DFT results

Q: What does PBEsol give for ThAu2Al2 [P4/nmm]?
A: The bulk elastic modulus is 127 GPa.

Q: What does PBEsol give for GaSbP6 [R3m] (biaxially strained by +2% in the (0001) plane)?
A: The V/N is 19.0 A^3/atom.

Q: What does PBEsol give for RuNiSi2 [P21] (remark: without LO-TO splitting)?
A: The highest Γ-point phonon frequency is 441 1/cm.

Q: What does rev-vdW-DF2 give for SnPtTe4 [P2/m] (biaxially strained by -3% in the (010) plane)?
A: The maximum first-shell bond length around tin is 3.003 Å and the perpendicular strain ε⊥ along the (010) normal is 2.050 %.

Q: What does LDA give for K5AgTe3 [P-62m] (in the K5AgSe3 lattice)?
A: The calculated min. direct gap is 1.326 eV.

Q: What does PBE give for ordered Sn0.2Si0.8C [R3m]?
A: The directional harmonic mean hole mass ⟨1/mh*⟩⁻¹ is 0.613 m_0.

Task: estimate the rSCAN result for MgCdCr4Se8 [F-43m] (FM).
Answer: highest spin magnetic moment among all atomic sites 3.124 Bohr magnetons

Task: estimate the PBE result for ordered InP0.5As0.5 [P-4m2] ((110) in-plane biaxial strain of +2%, no out-of-plane cell relaxation).
Answer: calculated electronic band gap 0.00 eV

Task: estimate the MACE-MPA-0 (machine-learned potential) result for Pb2CoMgO4 [P4/mmm] (remark: doubtful: it relaxed to a cell whose proportions differ from the given one's by over 8%).
Answer: lowest ω_opt(Γ) (< 0 if imaginary) -115.1 1/cm

Task: estimate the PBE result for HfSiC2 [R3m] (remark: doubtful).
Answer: directional harmonic mean hole mass ⟨1/mh*⟩⁻¹ 1.349 m_0

Measurements on GeO2 (P42/mnm) find a volume of 9.26 Å³/atom (diffraction).
Q: What does rigid-ion Morse (force field) give for GeO2 [I41/amd]?
A: The V/N is 10.2 A^3/atom.

Task: estimate the HSE06@PBE result for Lu2InGaO6 [P-6m2].
Answer: calculated electronic band gap 3.69 eV

Task: estimate the PBE result for LaYTa2O8 [P2] (+0.5% uniaxial strain along [010]).
Answer: calculated electronic band gap 3.99 eV

Task: estimate the MACE-MPA-0 (machine-learned potential) result for Sr2TiHfO6 [Fm-3m].
Answer: V/N 13.2 A^3/atom

Task: estimate the PBE result for ZrTiSiGe [Pm].
Answer: V/N 17.2 A^3/atom

Task: estimate the PBE result for HfTiZr2O8 [I-42m] (biaxially strained by +1.5% in the (110) plane).
Answer: V/N 11.3 A^3/atom

Task: estimate the PBEsol result for Ta2W [Fmmm].
Answer: unit cell dimension a 3.221 Å, b lattice parameter 4.614 Å, lattice parameter c 13.63 Å, density ρ 17.89 g cm⁻³, mean distance to the closest neighbouring atom 2.750 Å and min. W–1NN distance 2.750 Å

Task: estimate the PBEsol result for Li4NiPdAs4 [C2/m] (-1% biaxial strain in the (001) plane).
Answer: calculated electronic band gap 0.00 eV

Q: What does LDA give for Cd2ZnSSe2 [Cm]?
A: The V/N is 24.4 A^3/atom.

As measured, ZrO2 (P21/c) has a volume of 11.72 Å³/atom (diffraction).
Q: What does r2SCAN give for anatase-type ZrO2 [I41/amd]?
A: The V/N is 14.4 A^3/atom.

Q: What does PBEsol give for CaCdSnH2 [P3m1]?
A: The lowest ω_opt(Γ) (< 0 if imaginary) is 55.60 1/cm.

Q: What does BLYP+D3 give for B1 MgS ((001) in-plane biaxial strain of +3%, no out-of-plane cell relaxation)?
A: The strain energy is 17.25 meV/atom and the average of the two in-plane principal stresses (tension taken as positive) is 4.694 GPa.

Q: What does SevenNet-l3i5 (machine-learned potential) give for TiNbVN3 [Imm2] (ε_[100] = +3%, uniaxial)?
A: The strain energy is 7.106 meV/atom and the longitudinal stress in uniaxial tension (+) or compression (−) is 7.728 GPa.

Task: estimate the r2SCAN result for TaV2CN2 [Amm2] (-0.8% biaxial strain in the (001) plane).
Answer: maximum first-shell bond length around tantalum 2.189 Å and perpendicular strain ε⊥ along the (001) normal 0.454 %

Task: estimate the GFN1-xTB (tight binding) result for ordered Ge0.25Si0.75C [Cm].
Answer: me* 0.49 m_0

Q: What does rVV10 give for Si4CGe3 [Amm2] (remark: doubtful)?
A: The near-Fermi-level density of states (DOS, window half-width ≈ 0.2 eV) is 0.123 states/eV per atom.

Task: estimate the PBE result for Ti2NbN3 [P-3m1] (ε_[0001] = +1.5%, uniaxial).
Answer: V/N 10.0 A^3/atom

Q: What does MACE-MPA-0 (machine-learned potential) give for Mg2Lu [P63/mmc]?
A: The lowest ω_opt(Γ) (< 0 if imaginary) is 27.71 1/cm.

Q: What does optB86b-vdW give for TaW2MoS8 [Pmm2]?
A: The heat of formation is -1.06 eV atom⁻¹.

Task: estimate the PBE result for MgHfAgTl [F-43m].
Answer: C44 40.15 GPa, νH 0.326, longitudinal sound speed in the polycrystalline material 3.439 km/s, polycrystalline transverse sound velocity 1.747 km/s and ΘD (elastic) 211.3 K

Task: estimate the PBE result for Zn3SSe2 [Cmc21].
Answer: directional harmonic mean hole mass ⟨1/mh*⟩⁻¹ 0.332 m_0

Task: estimate the PET-OMat-S (machine-learned potential) result for CrTiS4 [Cmmm].
Answer: lowest ω_opt(Γ) (< 0 if imaginary) 44.25 1/cm